According to r²SCAN+rVV10, rhombohedral CoSr2Ge (R3m) (uniaxial [0001] strain of +1%) has a density of states within about 0.2 eV of the Fermi level of 0.990 states/eV per atom, an energy relative to the unstrained cell of 0.399 meV/atom and a uniaxial stress, positive in tension of 0.444 GPa. At the sX-LDA level, monoclinic SnMgSi2O7 (C2) (constrained to the MgTiSi2O7 lattice) shows an onset of strong absorption (10 per μm) of 6.991 eV, a reflectance at 589 nm of 6.332 %, a refractive index at 589 nm of 1.673, an extinction coefficient at 589 nm of 0.000, a refractive index at 193 nm of 1.920 and an extinction coefficient at 193 nm of 0.048. At the MVS level, Ba2LuBiAu2Te6 (C2/m) shows a hole mass (harmonic mean over directions) of 0.476 m_e. At the r²SCAN+rVV10 level, rhombohedral ordered Ge0.5Si0.5C (R3m) (at a pressure of 1.5 GPa) shows a calculated band gap of 0.0 eV. According to DFT (LDA), orthorhombic Ti2ZrBa3O9 (Pmm2) (biaxially strained by +1% in the (010) plane) has an electron effective mass of 0.68 electron masses. According to PET-OMAD-S (machine-learned potential), tetragonal Cu6CaSi2 (P4/mmm) has an elastic constant C44 of 73.65 GPa, a Poisson's ratio (Hill average) of 0.313, a longitudinal speed of sound in a polycrystal of 5.242 km/s, a transverse speed of sound in a polycrystal of 2.734 km/s and an elastic Debye temperature of 379.4 K. According to rVV10, tetragonal Ni9Fe2Si (P4/mmm) has a density of states within about 0.4 eV of the Fermi level of 0.878 states/eV per atom, a spin polarisation near the Fermi level of -43.83 %, a largest spin moment on one atom of 2.924 μB, a magnetocrystalline anisotropy (positive for an easy axis) of 0.016 meV/atom, a magnetocrystalline anisotropy per volume (positive for an easy axis) of 0.229 MJ/m³ and an orbital moment of the most magnetic element of 0.066 μB. At the r²SCAN+rVV10 level, tetragonal Zn2Cd2MgO5 (I-4m2) (biaxially strained by +1.6% in the (001) plane) shows an onset of strong absorption (10 per μm) of 2.567 eV, a reflectance at 589 nm of 13.08 %, a refractive index at 589 nm of 2.044, an extinction coefficient at 589 nm of 0.374, a refractive index at 193 nm of 1.920 and an extinction coefficient at 193 nm of 0.560. According to DFT-PBEsol, monoclinic In6GaAlN6As2 (Cm) has a density of states within about 0.4 eV of the Fermi level of 0.105 states/eV per atom. At the PET-OMat-S (machine-learned potential) level, monoclinic Fe2RhOsLa4Si8 (Cm) (biaxially strained by +1% in the (001) plane) shows an energy relative to the unstrained cell of 2.479 meV/atom and a mean in-plane stress, positive in tension of 2.102 GPa. According to DFT-r2SCAN, tetragonal Ni6VSi (P4/mmm) (uniaxial ε_[100] = +1.6%, ε_⊥ = 0) has a density of states within about 0.2 eV of the Fermi level of 0.727 states/eV per atom, an energy relative to the unstrained cell of 2.712 meV/atom and a uniaxial stress, positive in tension of 5.141 GPa. At the DFT-r2SCAN level, orthorhombic GaScGe (Cmcm) shows a volume of 18 Å³ per atom. According to DFT-PBEsol, trigonal Pd2PtFe (P3m1) (parallel spins) has a lattice constant a of 2.711 Å, a lattice constant c of 8.824 Å, a density of 13.71 g/cm³ and a mean distance to the nearest neighbour of 2.623 Å. At the EAM (force field) level, orthorhombic ordered W0.5Mo0.5 (Cmm2) (biaxially strained by +1% in the (001) plane) shows an energy relative to the unstrained cell of 4.841 meV/atom and a mean in-plane stress, positive in tension of 4.811 GPa. In the lab, BaTiO3 (Amm2) shows a = 3.99, b = 5.669, c = 5.682 Å (diffraction, on the paper's own axes). In the lab, BaTiO3 (perovskite, P4mm) shows a density of 6 g/cm³ (approximate). At the DFT-HSE06 level, BaTiO3 (Amm2) shows a lattice constant a of 3.941 Å, a lattice constant b of 5.711 Å, a lattice constant c of 5.753 Å, a density of 5.982 g/cm³, a mean distance to the nearest neighbour of 2.047 Å and a shortest distance from Ba to its first shell of neighbours of 2.757 Å. According to DFT-PBEsol, rhombohedral GaIrRuCr (R3m) (uniaxial [1-100] strain of -1%) has a calculated band gap of 0.0 eV. At the DFT-HSE06 level, rhombohedral Al2CaAs2 (R-3m) (sheared by +5.4% between the [1-100] and [11-20] axes) shows a calculated band gap of 0.5 eV. At the BEEF-vdW level, CuAgHgSnTe4 (I-4) (+0.75% biaxial strain in the (001) plane) shows a volume of 34 Å³ per atom. According to DFT-r2SCAN, MgCu2SiSe4 (Pmn21) (+4.5% biaxial strain in the (010) plane, other dimensions held) has a calculated smallest direct gap of 0.944 eV. According to rSCAN, tetragonal GaCuSiTe4 (I-4) has a hole mass (harmonic mean over directions) of 0.298 m_e. According to DFT-PBEsol, monoclinic SnNi2Pd2Ge (C2/m) has an elastic Debye temperature of 245.2 K. At the PET-OMat-S (machine-learned potential) level, monoclinic ScLaNa2Te4 (P2/m) shows a volume of 32 Å³ per atom. At the PET-OMat-S (machine-learned potential) level, Zr2Ti3Ge4 (P21/c) (+1.6% biaxial strain in the (001) plane) shows an energy relative to the unstrained cell of 7.356 meV/atom and a mean in-plane stress, positive in tension of 4.157 GPa. At the PBEsol+DMFT level, trigonal GaCoKF6 (P312) shows a largest lasting moment of a d shell in the paramagnet of 2.928 μB and a largest instantaneous moment of a d shell of 2.940 μB. According to DFT-PBEsol, orthorhombic BiIn4Ag2SbTe4 (C222) has a volume of 34 Å³ per atom. According to DFT-r2SCAN, trigonal GaInMn2La6S14 (P3) (in the ferromagnetic phase) has a magnetic moment of 0.4 μB per atom. According to SevenNet-0 (machine-learned potential), tetragonal Ag2Au5Fe (I4/mmm) has a lowest optical phonon at the zone centre (negative if imaginary) of -62.72 cm⁻¹. According to DFT-r2SCAN, SrPd2SnP (I4mm) (-1.2% biaxial strain in the (001) plane) has a calculated band gap of 0.0 eV. Measurements on Ni0.5Pt0.5 (alloy, Fm-3m) find an ordered moment of 0.28 μB (for Ni, magnetic diffuse neutron scattering). According to SCAN, L10 NiPt (P4/mmm) has a density of states within about 0.4 eV of the Fermi level of 0.878 states/eV per atom, a spin polarisation near the Fermi level of -55.53 % and a largest spin moment on one atom of 1.069 μB. According to DFT-PBEsol, PrAuO3 (R-3c) has a volume of 13 Å³ per atom. At the MACE-MPA-0 (machine-learned potential) level, monoclinic CoCu4Si2S7 (C2) (remark: not the ground state) shows a bulk modulus of 73 GPa. According to LAK, monoclinic Si2H2Cl4 (P2_1/c) (remark: doubtful) has a hole mass (harmonic mean over directions) of 6.053 m_e.